{"formula": "orthorhombic Sr2TaNO3", "sg": "No. 63", "case": "-1.2% biaxial strain parallel to (010)", "xc": "r²SCAN", "mean atomic volume [Å³ per atom]": 14.5}
{"formula": "CsCl-type TiRu", "xc": "LDA", "mean atomic volume [Å³ per atom]": 13.8, "measured": "volume 14.42 Å³/atom (diffraction)"}
{"formula": "orthorhombic CaCu2Si2", "sg": "No. 69", "xc": "LDA", "mean atomic volume [Å³ per atom]": 15.2, "measured": "CaCu2Si2 (I4/mmm): volume 16.32 Å³/atom (diffraction)"}
{"formula": "tetragonal niobium digermanide", "sg": "No. 139", "xc": "mBEEF", "mean atomic volume [Å³ per atom]": 15.9}
{"formula": "CsRb2BiF6", "sg": "R3", "xc": "N12", "mean atomic volume [Å³ per atom]": 23.8}
{"formula": "orthorhombic LaHgS2", "sg": "No. 51", "xc": "r2SCAN+SOC", "mean atomic volume [Å³ per atom]": 25.3}
{"formula": "orthorhombic PdB", "sg": "No. 63", "xc": "TM", "mean atomic volume [Å³ per atom]": 10.2}
{"formula": "monoclinic Cu2CrAlO4", "sg": "No. 12", "xc": "PET-OMat-S (machine-learned potential)", "mean atomic volume [Å³ per atom]": 10.8}
{"formula": "monoclinic Mg4ClF7", "sg": "No. 6", "xc": "HSE06", "mean atomic volume [Å³ per atom]": 14.5}
{"formula": "La2Zr2O7", "sg": "C2/m", "xc": "AM05", "mean atomic volume [Å³ per atom]": 18.1, "measured": "La2Zr2O7 (Fd-3m): volume 14.35 Å³/atom (diffraction)"}
{"formula": "tetragonal MgAg2SnS4", "sg": "No. 111", "case": "-3% biaxial strain parallel to (001)", "xc": "rVV10", "mean atomic volume [Å³ per atom]": 24.0}
{"formula": "orthorhombic Cd2SO", "sg": "No. 26", "xc": "PET-MAD-S 1.6 (machine-learned potential)", "mean atomic volume [Å³ per atom]": 20.1}
{"formula": "PdAu2InSb", "sg": "P3m1", "xc": "GGA-PBEsol", "mean atomic volume [Å³ per atom]": 20.5}
{"formula": "tetragonal CaMgS2", "sg": "No. 123", "case": "+1.2% biaxial strain parallel to (001)", "xc": "r2SCAN+D4", "mean atomic volume [Å³ per atom]": 20.8}
{"formula": "rhombohedral tellurium disulfide", "sg": "No. 166", "case": "ε_[11-20] = +2.4%, uniaxial", "xc": "r2SCAN+D3(BJ)", "mean atomic volume [Å³ per atom]": 25.0}
{"formula": "stannite Cu2HgSnS4", "case": "+1.5% biaxial strain parallel to (001)", "xc": "r²SCAN", "mean atomic volume [Å³ per atom]": 21.5}